Simulation summary

When o-Ni4B3 is calculated with r²SCAN+rVV10, the atomic volume is 8 A^3/atom. In the lab, it shows a volume of 8.36 Å³/atom (diffraction).
When cubic hafnium(IV) nitride (space group I-43d, cubic) is calculated with r²SCANh, the E_f is -1.8 eV/atom.
When FeBr2 (ferrous bromide) (space group P-3m1, trigonal) is calculated with optB88-vdW (remark: in its own antiferromagnetic order), the net spin moment is 0.0 μB per atom. Experiment gives it a saturation moment per atom of 1.416 μB (in a saturating field, 4.2 K, magnetization above the metamagnetic transition at 3.15 T).
We ran PBEsol on CsGdCdSe3 (space group Cmcm, orthorhombic) and found that its atomic volume is 31 A^3/atom. Experiment gives CsGdCdSe3 (Cmcm) a volume of 31.48 Å³/atom (153 K, diffraction).